r²SCAN predicts that hexagonal Sn3Sc (P63/mmc) has a cell parameter a of 6.300 Å and a lattice constant c of 5.730 Å.
GGA-PBE gives N substituting for Ge in diamond-cubic Ge (Fd-3m) (1.85% N) a cell parameter a of 5.731 Å, a mean dopant–neighbour distance over the 4 closest atoms of 2.170 Å and a relative change in volume per atom of -1.837 %.
GGA-PBE gives Fe substituting for Mo in TaMo (Cmmm) (12.5% Fe) a cell parameter a of 3.220 Å, a lattice parameter b of 4.642 Å, a lattice constant c of 4.453 Å, a mean dopant–neighbour distance over the 8 closest atoms of 2.773 Å and a relative change in volume per atom of -1.621 %.
GGA-PBE gives rhombohedral InBNP (R3m) a cell parameter a of 3.391 Å and a lattice constant c of 17.00 Å.
GGA-PBEsol predicts that the O_N defect (site 1 of 4) in rhombohedral AlB5N6 (R3) (substitution level 1/24) has a cell parameter a of 4.582 Å, a lattice constant c of 13.08 Å, a mean dopant–neighbour distance over the 3 closest atoms of 1.567 Å and a relative change in volume per atom of 0.566 %.
GGA-PBEsol gives orthorhombic GaIn3P4 (Amm2) a cell parameter a of 4.076 Å, a lattice parameter b of 8.167 Å and a lattice constant c of 11.55 Å.
GGA-PBE gives cubic ZnMn (Pm-3m) (remark: not the ground state) a cell parameter a of 2.987 Å, a volumetric mass density of 7.498 g/cc, an average nearest-neighbor distance of 2.587 Å and a minimum nearest-neighbour distance of 2.587 Å. Experimentally, ZnMn (Pm-3m) has a = 3.07 Å (diffraction).
GGA-PBEsol predicts that monoclinic AlIn4P3As2 (Cm) has a cell parameter a of 7.193 Å, a lattice parameter b of 4.154 Å and a lattice constant c of 17.15 Å.
PBE+D3(BJ) gives the Bi_Se defect in trigonal Zr2HfS5Se (P3m1) (substitution level 1/4) a cell parameter a of 3.612 Å, a lattice constant c of 17.72 Å, a mean dopant–neighbour distance over the 3 closest atoms of 3.111 Å and a relative change in volume per atom of 0.498 %.
r²SCAN predicts that orthorhombic zirconium orthogermanate (ZrGeO4) (Pmn21) has a cell parameter a of 3.096 Å, a lattice parameter b of 9.332 Å and a lattice constant c of 4.614 Å.
GGA-PBEsol predicts that the In_Ge defect (site 6 of 8) in triclinic SiGe2N4 (P1) (substitution level 1/8) has a cell parameter a of 5.936 Å, a lattice parameter b of 8.131 Å, a lattice constant c of 8.185 Å, a mean dopant–neighbour distance over the 4 closest atoms of 2.049 Å and a relative change in volume per atom of 2.867 %.
PBE+D3(BJ) predicts that hexagonal MoSeTe (P-6m2) has a cell parameter a of 3.379 Å and a lattice constant c of 13.18 Å.
GGA-PBEsol predicts that InGaAsBi (R3m) has a cell parameter a of 4.391 Å, a lattice constant c of 21.45 Å, a volumetric mass density of 6.515 g/cc, an average nearest-neighbor distance of 2.572 Å and a minimum nearest-neighbour distance of 2.455 Å.
GGA-PBE predicts that tetragonal Zr2Ge2PCl (P4mm) has a cell parameter a of 3.695 Å and a lattice constant c of 8.105 Å.
GGA-PBE gives monoclinic Hf2AlRbS5O (Cm) a cell parameter a of 10.24 Å, a lattice parameter b of 9.159 Å and a lattice constant c of 4.952 Å.
GGA-PBE predicts that L12 Cu3Al has a cell parameter a of 3.698 Å, a volumetric mass density of 7.144 g/cc, an average nearest-neighbor distance of 2.615 Å and a minimum nearest-neighbour distance of 2.615 Å.